## ordered Ga0.2Al0.8N (space group I-4), under 10 GPa
RS-DDH results
calculated smallest direct gap: 5.425 eV

## magnesium germanium nitride (space group R-3m), (10-10)-plane biaxial strain: +1.5%
HSE06 results
calculated smallest direct gap: 4.062 eV
measured: MgGeN2 (Pna21): band gap 4.28 eV (film, optical transmittance)

## ordered Al0.25In0.75P (space group P-43m), uniaxial strain ε = -3% along [111]
PBE0 results
calculated smallest direct gap: 2.621 eV
measured: Al0.25In0.75P (alloy, P63mc): band gap 2.05 eV (nanostructure, 300 K, cathodoluminescence)

## rutile-type ZrO2 (space group P42/mnm)
HSE12s results
calculated smallest direct gap: 5.517 eV
measured: ZrO2 (monoclinic, P21/c): smallest direct gap 5.3 eV (electron energy loss spectroscopy)

## AuPS2 (space group Pm), (100)-plane biaxial strain: -1%
DD-r2SCANH results
calculated smallest direct gap: 2.035 eV

## AlTlZnSe3Te (space group P1)
r2SCAN0 results
calculated smallest direct gap: 2.078 eV

## PbSb2S4 (space group R-3m)
HSE06 results
calculated smallest direct gap: 0.981 eV
measured: PbSb2S4 (zinkenite, F5_6 orthorhombic, Pnma): band gap 1.38 eV (77 K, photoconductivity spectra)

## MgCs2I2Cl2 (space group I4/mmm), uniaxial strain ε = -1.5% along [100]
r2SCAN results
calculated smallest direct gap: 4.071 eV